Simulation summary

CsCl-type TiCu
functional: DFT-LDA
mean atomic volume: 13.6 Å3/atom
experimental value: TiCu (P4/mmm): volume 14.08 Å³/atom (diffraction)

beta-HGaO2 [Pmn21, No. 31], P = 10 GPa
functional: PET-OMAD-S (machine-learned potential)
mean atomic volume: 7.4 Å3/atom
experimental value: HGaO2 (Pnma) at ambient pressure: volume 8.19 Å³/atom (diffraction)

MgNi4S6 [R-3, No. 148]
functional: MACE-MPA-0 (machine-learned potential)
mean atomic volume: 15.0 Å3/atom

NbAs [I41md]
functional: DFT (PBEsol)
mean atomic volume: 17.1 Å3/atom
experimental value: volume 17.39 Å³/atom (diffraction)